DFT results

LaBrClI (space group Pm, No. 6), (3+3) SL; MACE-MPA-0 (machine-learned potential); volume: 33.2 A^3/atom
In6AuAgLa2 (space group P4mm, No. 99), (1+1) SL; vdW-DF3-opt1; volume: 25.0 A^3/atom
Ru2BC (space group P-6m2, No. 187), (4+4) SL; MACE-MPA-0 (machine-learned potential); volume: 9.9 A^3/atom
Al4RuOs (space group P2_1/c, No. 14), (2+2) SL; HSE06 hybrid DFT; volume: 13.8 A^3/atom
TiHfGe2O8 (space group I-4, No. 82), (1+1) SL; DFT (PBEsol); volume: 9.8 A^3/atom
V3Cr3Sn2 (space group R32), 1 + 1 superlattice; HSE06 hybrid DFT; volume: 13.9 A^3/atom
InAlAg2La (space group I4mm, No. 107), (1+1) SL; DFT (PBEsol); volume: 22.3 A^3/atom
Ni3Ir3Hf2 (space group Pmmm, No. 47); DFT (PBEsol); volume: 13.9 A^3/atom
CoNb3 (space group Pm-3n, No. 223); r2SCAN meta-GGA; volume: 16.2 A^3/atom
B1 niobium carbide; MS2; volume: 11.1 A^3/atom; vs experimental value: volume = 11.16 Å³/atom (diffraction)
Au2SrBaSi2 (space group P-6m2, No. 187), (1+1) SL; WC; volume: 25.2 A^3/atom
Ti2Si (space group P4/nmm); HSE06 hybrid DFT; volume: 15.5 A^3/atom